Task: estimate the r²SCAN result for MnCrIr6Si8 (R3, No. 146) (remark: doubtful: it includes the strain energy of another functional's geometry).
Answer: energy of formation -0.46 eV/atom

Task: estimate the DFT-LDA result for the (010) surface of MgZnO2 (C2/m) (7.6 Å film).
Answer: ionization energy 5.11 eV

Q: What does SevenNet-l3i5 (machine-learned potential) give for the (101) surface of PaBr4 (I41/amd) (5.9 Å film)?
A: The surface energy is -0.03 J/m2.

Q: What does GGA-PBEsol give for As substituting for Si (next to 2 Pd, 4 Pt and 2 Si) in Pt3PdGeSi3 (Pm) (under +1.5% of biaxial strain in the (100) plane (on the ordered crystal's own axes), 16.7% As)?
A: The lattice constant a is 5.601 Å, the lattice constant b is 3.643 Å, the lattice constant c is 6.086 Å, the mean distance from the doped site to its 8 nearest neighbours is 2.671 Å and the change in volume per atom is 1.192 %.

Task: estimate the DFT-LDA result for the (100) surface of IrO2 (P42/mnm) (6.8 Å film).
Answer: surface energy 2.75 J/m2

Task: estimate the GGA-PBEsol result for wurtzite zinc monoxide (P6_3mc, No. 186).
Answer: volume 11.8 Å³/atom
Experiment gives ZnO (P63mc) a volume of 11.90 Å³/atom (293 K, diffraction).

Q: What does WC give for Rb3Bi (P63/mmc)?
A: The volume is 49.4 Å³/atom.

Task: estimate the HSE result for β-trisilicon tetranitride (0001) (7.3-Å-thick slab).
Answer: electron affinity 3.42 eV
As measured, Si3N4 (amorphous) has an electron affinity of 2.1 eV.

Q: What does DFT-LDA give for hcp lutecium (0001) (16.1-Å-thick slab)?
A: The work function is 3.63 eV.
Experimentally, Lu (hcp, P63/mmc) has a work function of 3.3 eV.

Q: What does HSE06@PBE give for the (110) surface of SnS2 (I-42d) (12.2 Å film)?
A: The calculated smallest direct gap is 2.582 eV.
When bulk SnS2 (CdI2 type (C6), P-3m1) is measured, the smallest direct gap is 2.88 eV (direct transition, optical absorption).

Task: estimate the GGA-PBE result for YScN2 (110) (P4/mmm, No. 123) (16.5-Å-thick slab).
Answer: electron affinity 3.14 eV

Task: estimate the GGA-PBEsol result for hcp copper (0001) (8.3-Å-thick slab).
Answer: distance between the film's outermost nuclei 6.148 Å and shortest distance between two atoms 2.509 Å

Task: estimate the GGA-PBEsol result for the point defect V_{Sb}^{×} in skutterudite cobalt triantimonide (supercell size: 32 atoms).
Answer: calculated gap between filled and empty levels 0.000 eV

Q: What does DFT-LDA give for the (11-20) surface of ferroelectric LiTaO3 (R3c) (5.1 Å film)?
A: The ionization energy is 6.59 eV.

Task: estimate the GGA-PBE result for Au3NbSe2S2 (Cmm2, No. 35).
Answer: density 6.824 g/cm³, mean distance to the nearest neighbour 2.460 Å, lattice constant a 8.377 Å, lattice constant b 8.710 Å, lattice constant c 6.042 Å and mean distance from Se to its 4 nearest neighbours 2.599 Å

Task: estimate the GGA-PBE result for the (001) surface of HfZrO4 (P21) (10.6 Å film).
Answer: mean distance to the nearest neighbour 2.047 Å, distance between the film's outermost nuclei 9.809 Å and shortest distance between two atoms 1.921 Å

Task: estimate the r²SCAN result for zinc-blende ZnS (110) (3.9-Å-thick slab).
Answer: electron affinity 3.10 eV
In experiments on the (110) surface of ZnS (F-43m), the electron affinity is 3.8 eV ((110) face, photoemission ionisation energy minus band gap).

Q: What does rev-vdW-DF2 give for orthorhombic palladium disulfide (Pbca, No. 61)?
A: The volume is 18.9 Å³/atom.
In the lab, PdS2 (Pbca) shows a volume of 18.99 Å³/atom (diffraction).

Q: What does r²SCAN give for FeCo2NiB2 (Cm, No. 8)?
A: The density of states within about 0.4 eV of the Fermi level is 0.679 states/eV per atom, the spin polarisation near the Fermi level is -62.14 % and the largest spin moment on one atom is 2.467 μB.

Task: estimate the r²SCAN result for the point defect V_{Hf}^{×} in Hf2CO (R-3m, No. 166) (28-atom supercell, referenced to the pure elements).
Answer: defect formation energy 1.81 eV

Task: estimate the PET-OMat-S (machine-learned potential) result for Ag4Al3InTe8 (C2).
Answer: bulk modulus 40 GPa

Task: estimate the HSE06@PBE result for the point defect V_{O}^{×} (3-fold site) in o-hafnium(IV) oxide (Pca2_1, No. 29) (supercell size: 24 atoms).
Answer: calculated widest gap near the Fermi level 3.543 eV and calculated gap between filled and empty levels 2.102 eV
Experimentally, undoped HfO2 (phase not stated) has a band gap of 5.68 eV.

Task: estimate the GGA-PBE result for the point defect V_{Sb}^{×} (site 3 of 4) in Ga4AlPSb4 (Cm, No. 8) (supercell size: 30 atoms).
Answer: mean outward shift of the defect site's first shell of neighbours -0.158 Å and largest shift of a host atom 0.774 Å

Task: estimate the GGA-PBE result for Ti3AlN4 (11-20) (P3m1, No. 156) (8.0-Å-thick slab).
Answer: work function 3.44 eV

Q: What does GGA-PBEsol give for CoAg2Cu (010) (C2/m, No. 12) (8.0-Å-thick slab)?
A: The mean distance to the nearest neighbour is 2.496 Å, the distance between the film's outermost nuclei is 6.863 Å and the shortest distance between two atoms is 2.234 Å.

Q: What does PET-OMat-S (machine-learned potential) give for Na2MgMn3O8 (R-3m, No. 166)?
A: The shear modulus (Hill average) is 47.79 GPa, the Young's modulus (Hill average) is 125.4 GPa, the elastic constant C11 is 194.7 GPa, the elastic constant C12 is 70.44 GPa, the elastic constant C13 is 68.12 GPa and the elastic constant C33 is 196.0 GPa.

Task: estimate the GGA-PBEsol result for Nb3MoO6 (R3, No. 146) (remark: doubtful).
Answer: energy of formation -2.20 eV/atom

Task: estimate the GGA-PBEsol result for Y substituting for Zr in a sheet of ZrSeTe (25% Y) (remark: doubtful).
Answer: density of states within about 0.4 eV of the Fermi level 0.230 states/eV per atom

Task: estimate the PET-OMat-S (machine-learned potential) result for the point defect Mo_{Zr} in zirconium disilicide (ZrSi2) (C2/c, No. 15) (sublattice concentration 1/10).
Answer: substitution energy 1.70 eV

Task: estimate the GGA-PBE result for Zr substituting for Ti (site 2 of 2) in HfTi3N4 (Cmmm) (under +1% of biaxial strain in the (001) plane ({110} on the underlying cubic axes), 16.7% Zr).
Answer: density of states within about 0.4 eV of the Fermi level 0.403 states/eV per atom

Task: estimate the GGA-PBEsol result for a (111) film of Rh (about 11 Å thick, with Au for the outermost Rh).
Answer: mean distance to the nearest neighbour 2.654 Å, height between the outermost atoms 9.115 Å and distance from a replaced site to the nearest atom of the rest of the film 2.874 Å

Task: estimate the GGA-PBE result for the point defect Nb_{Ta} (next to 4 Cd, 4 Sc and 4 Ta) in Sc3Ta3Cd2 (P-4m2, No. 115) (sublattice concentration 1/12).
Answer: lattice constant a 4.362 Å, lattice constant c 8.492 Å, mean distance from the doped site to its 12 nearest neighbours 3.009 Å and change in volume per atom -0.013 %